Simulation summary

- rhombohedral CsLuO2 in R-3m, carriers: electrons: PBEsol, with HSE06's band energies electron mobility along the highest-mobility axis (full matrix elements) 85 cm²/(V s), μe ⊥ c (tetragonal, trigonal or hexagonal) 85 cm²/(V s), electron mobility μn parallel to c (tetragonal, trigonal or hexagonal symmetry) 38 cm²/(V s), product of the electron mobility and the 3/2 power of the relative DOS effective mass 87 cm²/(V s), electron transport lifetime τtr 19 fs, abs(S) at ne = 10¹⁸ cm⁻³ (same model) 490 μV/K
- orthorhombic MgTiO(PO4)F in P212121: r²SCAN low-frequency dielectric constant 17
- 2H-lead diiodide in P-3m1: vdW-DF3-opt2 heat of formation -0.6 eV atom⁻¹; vs observed: formation enthalpy = -175.5 kJ/mol (standard enthalpy quoted from a thermochemical table)
- orthorhombic BaNiSn2 in Cmcm: r²SCAN heat of formation -0.5 eV atom⁻¹
- tetragonal Zr3Ga in I-42m: r²SCAN D_calc 6.69 g/cm3, cohesive energy 5.32 eV atom⁻¹, electronic density of states at the Fermi level N(EF) 0.941 per eV per atom
- tetragonal Zn2GaTaN4 in I-4: r²SCAN D_calc 7.43 g/cm3, formation energy with respect to competing phases 9 meV atom⁻¹, cohesive energy 4.78 eV atom⁻¹
- trigonal BiAlTeO6 in P-31c, temperature: 300, carriers: holes, doping: 19: AMSET in r²SCAN with spin-orbit coupling p-type carrier mobility at room temperature computed with AMSET 25 cm²/(V s), S (AMSET, p = 10¹⁹ cm⁻³, T = 300 K) 245 μV/K
- B1 strontium monotelluride: r²SCAN D_calc 4.74 g/cm3, cohesive energy 4.07 eV atom⁻¹; vs observed: density = 4.83 g/cm³ (rock-salt), cohesive energy = 660 kJ/mol (heats of formation)
- orthorhombic TbTl9 in Cmmm: PBEsol, quasi-harmonic to first order direction-averaged linear CTE at room temperature from PBEsol 27.7 10⁻⁶/K, PBEsol Grüneisen parameter γ at room temperature 2.20, isochoric thermal pressure coefficient at room temperature calculated with the PBEsol functional 3.34 MPa/K
- tetragonal Ti3Mo2Si3C in P4/mmm: r²SCAN heat of formation -0.3 eV atom⁻¹
- rhombohedral AgI (silver(I) iodide) in R3m: r²SCAN+D4 D_calc 6.06 g/cm3, formation energy with respect to competing phases 34 meV atom⁻¹; vs observed: AgI (β, wurtzite, P63mc): density = 5.67 g/cm³
- Li4H3 in R3m: r²SCAN transparency bandwidth above the lowest plasmon energy 2.45 eV, spectral width of the hyperbolic region 1.52 eV, chroma C* 30, CIELAB L* 38, a* 30, b* (yellowness/blueness) 1